Computed values

* rutile GeO2 (P42/mnm), -1% biaxial strain in the (001) plane: GGA-PBEsol ε(0) 13.4 [experiment: unstrained GeO2 (P42/mnm): static permittivity = 14.5 (single crystal, in the basal plane, infrared reflectance)]
* FeCoF4 (Cmmm): vdW-DF-C09 min. optical phonon freq. at Γ (imag. as negative) -68.98 cm-1
* ScAlO3 (C2/m), -1.6% biaxial strain in the (001) plane: GGA-PBEsol (remark: without LO-TO splitting) highest Γ-point phonon frequency 777 cm-1
* InAlGe (P63/mmc): PBE+D3 V/N 22.8 A^3/atom
* CsCl-type CoFe: SevenNet-l3i5 (machine-learned potential) (remark: without LO-TO splitting) highest Γ-point phonon frequency 176 cm-1
* tetragonal SrRuO3 (I4/mcm), -2.4% biaxial strain in the (001) plane, other dimensions held: PW91 magnetic moment per atom 0.33 μB/atom [experiment: unstrained SrRuO3 (orthorhombic perovskite, Pnma): saturation moment per atom = 0.32 μB (single crystal, magnetization)]
* ZnSbAsO (P4/nmm), at 6 GPa: LDA V/N 15.6 A^3/atom
* CoNi2Si6 (Immm), -0.5% biaxial strain in the (001) plane: MACE-MPA-0 (machine-learned potential) ΔE vs. the undeformed cell 0.602 meV atom⁻¹, ⟨σ∥⟩ (tension positive) -1.479 GPa
* PtPdAu6 (P4/mmm), +2.4% biaxial strain in the (001) plane: GGA-PBE V/N 17.3 A^3/atom
* hexagonal MoSi2, +2% biaxial strain in the (0001) plane: GGA-PBE min. optical phonon freq. at Γ (imag. as negative) 187.4 cm-1
* VMoS4, two-dimensional structure, on the lattice of WMoS4: GGA-PBE magnetic moment per atom 0.09 μB/atom
* GeSb2Te4 (I-4m2): rev-vdW-DF2 enthalpy of formation 0.00 eV per atom [experiment: GeSb2Te4 (layered tetradymite-like, R-3m): formation enthalpy = -79.14 kJ/mol (298 K, silver-saturated, extrapolated from 455-505 K, EMF of galvanic cells)]
* ordered Ga0.5Al0.5Bi (P3m1): r²SCAN (remark: doubtful: it includes the strain energy of another functional's geometry) enthalpy of formation -0.01 eV per atom
* InN (P63/mmc): GGA-PBE V/N 13.4 A^3/atom [experiment: InN (P63mc): volume = 15.39 Å³/atom (diffraction)]
* YSc2GaN4 (Cm), at 16 GPa: GGA-PBEsol me* 0.27 m0
* TiSiC2 (R3m): BLYP V/N 12.2 A^3/atom
* Ga5P3As2 (Cm), on the lattice of In5P3As2: GGA-PBEsol calculated band gap Eg 0.00 eV [experiment: unstrained GaAs0.4P0.6 (alloy, F-43m): band gap = 2.1 eV (300 K)]
* ordered Al0.5In0.5N (P3m1): GGA-PBEsol direction-averaged hole mass mh (harmonic mean) 0.739 m0
* Hf2Ti2VSi3 (Pm): GGA-PBE magnetic moment per atom 0.08 μB/atom
* NiCo2S4 (Fd-3m), -3.6% biaxial strain in the (110) plane: PET-OMat-S (machine-learned potential) V/N 13.9 A^3/atom
* SnSe2 (P-3m1), on the lattice of PtSe2: PBE+rVV10L D(E) averaged from about 0.2 eV below to about 0.2 eV above EF 0.324 states/eV per atom
* CaGa4O7 (C2/c), -2% uniaxial strain along [001]: PET-MAD-S 1.6 (machine-learned potential) ΔE vs. the undeformed cell 2.591 meV atom⁻¹, σ (uniaxial, tension positive) -3.023 GPa
* ScB3N4 (Pmm2): PBE+D3(BJ) V/N 10.6 A^3/atom
* PdPb2 (I4/mcm), at 0.5 GPa: GGA-PBE D(E) averaged from about 0.2 eV below to about 0.2 eV above EF 0.486 states/eV per atom